According to hybrid DFT (HSE06), B11 TiAu (P4/nmm) (+2.25% shear strain between [110] and [001]) (remark: without LO-TO splitting) has a highest zone-center phonon of 305 cm-1. At the DFT (PBEsol) level, TiSi2-type TiGe2 (ε_biax = +2% in the (100) plane, all other strains zero) (remark: without LO-TO splitting) shows a highest zone-center phonon of 284 cm-1. According to CHGNet 0.3.0 (machine-learned potential), trigonal Nb2C (P-3m1, No. 164) (uniaxial [0001] strain of -1.2%) (remark: without LO-TO splitting) has a highest zone-center phonon of 399 cm-1. At the DFT (PBEsol) level, tetragonal Sn2BeMgAs4 (I-4, No. 82) (remark: without LO-TO splitting) shows a highest zone-center phonon of 497 cm-1. At the MACE-MPA-0 (machine-learned potential) level, cubic Ni4PdPt (F-43m, No. 216) (remark: without LO-TO splitting) shows a highest zone-center phonon of 352 cm-1. According to DFT (r2SCAN), polar orthorhombic HfO2 (Pca21, No. 29) (remark: without LO-TO splitting) has a highest zone-center phonon of 753 cm-1. As measured, HfO2 (P21/c) has a highest zone-centre phonon of 773 cm⁻¹ (Raman scattering). At the PET-MAD-S 1.6 (machine-learned potential) level, hexagonal Al2CuAuO4 (P-6m2, No. 187) (remark: without LO-TO splitting) shows a highest zone-center phonon of 777 cm-1. According to DFT (r2SCAN), M'-YTaO4 (P2/c) (+2% biaxial strain in the (100) plane) (remark: without LO-TO splitting) has a highest zone-center phonon of 810 cm-1. Experiment gives unstrained YTaO4 (M' (modified monoclinic), P2/c) a highest zone-centre phonon of 818 cm⁻¹ (powder, Raman-active modes only, Raman spectroscopy). According to DFT (r2SCAN), monoclinic CdLiRbO2 (C2/m, No. 12) (remark: without LO-TO splitting) has a highest zone-center phonon of 510 cm-1. At the DFT (PBEsol) level, orthorhombic Al4CdPdY2 (Amm2, No. 38) (remark: without LO-TO splitting) shows a highest zone-center phonon of 376 cm-1. According to PET-OMAD-S (machine-learned potential), tetragonal GaPd2SrP (I4mm, No. 107) (remark: without LO-TO splitting) has a highest zone-center phonon of 271 cm-1. At the DFT (PBEsol) level, monoclinic ordered Mg0.25Cd0.75S (C2/m, No. 12) (in the MgCd3Se4 lattice) (remark: without LO-TO splitting) shows a highest zone-center phonon of 250 cm-1. At the PET-OMat-S (machine-learned potential) level, rhombohedral AuAg3S2 (R32, No. 155) (remark: without LO-TO splitting) shows a highest zone-center phonon of 339 cm-1. According to r2SCAN+D3(BJ), rhombohedral ordered Mg0.5Hg0.5S (R-3m, No. 166) (remark: without LO-TO splitting) has a highest zone-center phonon of 396 cm-1. At the DFT (PBEsol) level, cubic AgCuScY (F-43m, No. 216) (remark: without LO-TO splitting) shows a highest zone-center phonon of 190 cm-1. According to PET-OMAD-S (machine-learned potential), tetragonal Sn2CdBeAs4 (I-4, No. 82) (remark: without LO-TO splitting) has a highest zone-center phonon of 490 cm-1. At the PET-MAD-S 1.6 (machine-learned potential) level, rhombohedral In3B2NP4 (R3m, No. 160) (remark: without LO-TO splitting) shows a highest zone-center phonon of 715 cm-1. At the HSE06+D3 level, LaBrI2 (Cmcm) (-3% biaxial strain in the (010) plane) (remark: without LO-TO splitting) shows a highest zone-center phonon of 175 cm-1. According to rev-vdW-DF2, SnO (Pmn21) (remark: doubtful: it relaxed to a cell whose proportions differ from the given one's by over 8%; without LO-TO splitting) has a highest zone-center phonon of 440 cm-1. According to PBEsol+D3, cubic In4Sb3Bi (P-43m, No. 215) (remark: without LO-TO splitting) has a highest zone-center phonon of 179 cm-1. At the MACE-MPA-0 (machine-learned potential) level, hexagonal Ti3Zr3Ge2Sb (P-62m, No. 189) (remark: without LO-TO splitting) shows a highest zone-center phonon of 272 cm-1. According to DFT (PBEsol), NbAl3 (P4/mmm) (remark: without LO-TO splitting) has a highest zone-center phonon of 302 cm-1. According to EAM (force field), cubic AlCuNiTi (F-43m, No. 216) (under 12 GPa pressure) (remark: without LO-TO splitting) has a highest zone-center phonon of 306 cm-1. At the DFT (r2SCAN) level, rhombohedral IrLa6O12 (R-3, No. 148) (remark: without LO-TO splitting) shows a highest zone-center phonon of 674 cm-1. According to PET-MAD-S 1.6+D3(BJ) (machine-learned potential), rhombohedral PdSrBr6 (R-3m, No. 166) (remark: doubtful: it relaxed to a cell whose proportions differ from the given one's by over 8%; without LO-TO splitting) has a highest zone-center phonon of 236 cm-1. According to PET-OMAD-S (machine-learned potential), tetragonal SnHgAg2Te4 (I-42m, No. 121) (remark: without LO-TO splitting) has a highest zone-center phonon of 176 cm-1. At the PET-OMAD-S (machine-learned potential) level, rhombohedral ordered In0.8Al0.2P0.4Sb0.6 (R3m, No. 160) (remark: without LO-TO splitting) shows a highest zone-center phonon of 411 cm-1. At the DFT (PBEsol) level, TaNbSi2C4 (P3m1) (remark: without LO-TO splitting) shows a highest zone-center phonon of 719 cm-1. According to DFT (PBEsol), rhombohedral ordered In0.6Al0.4P0.8Sb0.2 (R3m, No. 160) (in the In3Al2As4Sb lattice) (remark: without LO-TO splitting) has a highest zone-center phonon of 388 cm-1. At the hybrid DFT (HSE06) level, Cr4Ru (I4/m) (+2% biaxial strain in the (001) plane, other dimensions held) (remark: without LO-TO splitting) shows a highest zone-center phonon of 319 cm-1. According to N12, orthorhombic ordered Mg0.5Hg0.25Zn0.25Te (Pmm2, No. 25) (in the Cd2HgZnTe4 lattice) (remark: without LO-TO splitting) has a highest zone-center phonon of 247 cm-1. At the sX-LDA level, tetragonal KHI2 (I4/mcm, No. 140) (remark: without LO-TO splitting) shows a highest zone-center phonon of 723 cm-1.